DFT results

| compound | space group | case | expt. | theory | remark | result |
|---|---|---|---|---|---|---|
| BaCaNb2O6 | P4/mmm | -1.5% biaxial strain in the (001) plane | - | PET-OMat-S (machine-learned potential) | - | volume 13.5 Å³/atom |
| gamma-CuTi-type TiAg | - | +1.6% biaxial strain in the (110) plane | - | DFT-r2SCAN | - | strain normal to the (110) plane -2.221 % |
| Ba4MnNiO6 | Cc | - | - | DFT-r2SCAN | - | largest spin moment on one atom 4.240 μB |
| RbO3Cl | R3m | - | - | DFT-PBEsol | - | bulk modulus 14 GPa |
| ordered SnS0.25Se0.25Te0.5 | C2/m | - | - | DFT (LDA) | - | density 6.410 g/cm³; mean distance to the nearest neighbour 2.949 Å; lattice constant a 14.04 Å; lattice constant b 4.268 Å; lattice constant c 7.387 Å; β of the conventional cell 100.1 ° |
| 6H-zinc monosulfide | - | - | band gap = 3.84 eV (6H) | HSE06@PBE | - | theoretical smallest direct gap 3.187 eV |
| BaSrHfSnO6 | Pmmm | -1.6% uniaxial strain along [010] | - | DFT-PBEsol | - | hole mass (harmonic mean over directions) 1.145 m_e |
| hexagonal close-packed nickel | - | -2.4% biaxial strain in the (11-20) plane, other dimensions held | - | CHGNet 0.3.0 (machine-learned potential) | - | lowest optical phonon at the zone centre (negative if imaginary) 150.8 cm⁻¹ |
| Co3ZnSi5 | P3m1 | +3.6% biaxial strain in the (0001) plane, other dimensions held | - | DFT-PBE | doubtful | density of states within about 0.2 eV of the Fermi level 0.549 states/eV per atom; energy relative to the unstrained cell 34.76 meV/atom |
| Ti3NiSi4 | Pm | - | - | AM05 | - | volume 13.6 Å³/atom |
| AuGaS2 | P4/nmm | - | - | PBE+D3(BJ) | - | energy of formation -0.32 eV/atom |
| CoIr2Si6 | P-3m1 | - | - | SevenNet-l3i5 (machine-learned potential) | - | energy of formation -0.50 eV/atom |
| Sr2AgInO4 | P4/mmm | - | - | DFT-PBE | - | density 5.263 g/cm³; mean distance to the nearest neighbour 2.214 Å; lattice constant a 4.113 Å; lattice constant c 8.615 Å; mean distance from the Sr site to its 8 nearest neighbours 2.839 Å |
| CsSr2AsCl2 | P-6m2 | - | - | DFT-r2SCAN | - | hole mass (harmonic mean over directions) 0.898 m_e |
| InGa2P3 | P3m1 | - | - | PBE+D3(BJ) | - | theoretical smallest direct gap 1.007 eV |
| Sc5GaN6 | P2/m | on the lattice of Sc5InN6 | - | HSE03 | - | theoretical band gap 1.18 eV |
| beta-indium(II) selenide | - | - | InSe (phase not stated): formation enthalpy = -118 kJ/mol, or -0.6115 eV/atom (powder, 298.15 K, uncertainty 13 kJ/mol, auxiliary data not documented, oxygen combustion calorimetry) | PBEsol+D3(BJ) | - | energy of formation -0.43 eV/atom |
| elemental selenium (Se) | Pmma | +1.5% biaxial strain in the (001) plane | unstrained Se (P3121): band gap = 1.8 eV (298 K) | DFT (LDA) | - | theoretical band gap 0.00 eV |
| magnesium diboride (MgB2) | P6/mmm | on the lattice of HoB2 | unstrained MgB2 (hexagonal MgB2 (AlB2 type), P6/mmm): bulk modulus = 155 GPa (powder, 300 K, synchrotron x-ray diffraction in diamond anvil cell) | DFT-r2SCAN | - | bulk modulus 62 GPa |
| TaNb5N6 | Pmm2 | -1% biaxial strain in the (100) plane | - | DFT-PBEsol | - | longest distance from Ta to its first shell of neighbours 2.203 Å; strain normal to the (100) plane 0.649 % |
| Ti3VC2N2 | R-3m | -1.6% uniaxial strain along [0001] | - | DFT-PBE | - | mean transverse strain 0.393 % |
| MoMnAl | I4mm | - | - | PET-OMat-S (machine-learned potential) | without LO-TO splitting | top optical phonon 362 cm-1 |
| cubic BaTiO3 | Pm-3m | -1.2% biaxial strain in the (001) plane | unstrained BaTiO3 (Pm-3m): band gap = 3.41 eV (thermal gap from high-temperature equilibrium conductivity (above 600 C), conductivity minimum vs PO2) | GW (G0W0 from LDA) | - | theoretical smallest direct gap 3.272 eV |
| InH2F | P4/mmm | +1.5% uniaxial strain along [001], other dimensions held | - | DFT (LDA) | - | theoretical band gap 0.00 eV |